Computed values

A freestanding sheet of SeSn (-2% in-plane biaxial strain) was studied in HSE03 (remark: doubtful: the k-points may have missed a band edge, or a crossing of bands), where its calculated minimum direct energy gap equals 0.991 eV.
HfN₂Ti (P3̄m1) was studied in r²SCAN, where its average volume per atom equals 10.6 Å³/atom.
BaPd2Bi2 (P4/mmm) was studied in PBE, where its bulk modulus equals 48 GPa.
O₄TiZr (Cmmm) was studied in HSE06, where its calculated minimum direct energy gap equals 3.856 eV. As measured, O4TiZr (alloy, Pbcn) has a band gap of 3.65 eV (diffuse reflectance at room temperature).
GaInN₂ (P3m1) was studied in rSCAN, where its calculated minimum direct energy gap equals 0.547 eV. As measured, In0.5Ga0.5N (alloy, wurtzite, P63mc) has a band gap of 1.75 eV (film, 295 K, optical absorption).
N₂VW (P3m1) was studied in MACE-MPA-0 (machine-learned potential), where its heat of formation equals -0.53 eV/atom.
Within r2SCAN+D3(BJ), Pt2S2SeTe (C2/m) (-1% uniaxial strain along [010]) is found to have an energy relative to the unstrained structure of 0.663 meV/atom and a longitudinal stress in uniaxial tension (+) or compression (−) of -1.131 GPa.
ferroelectric LiNbO₃ was studied in HSE06@PBE, where its calculated band gap equals 5.45 eV. Experimentally, it has a band gap of 4.0 eV (trigonal).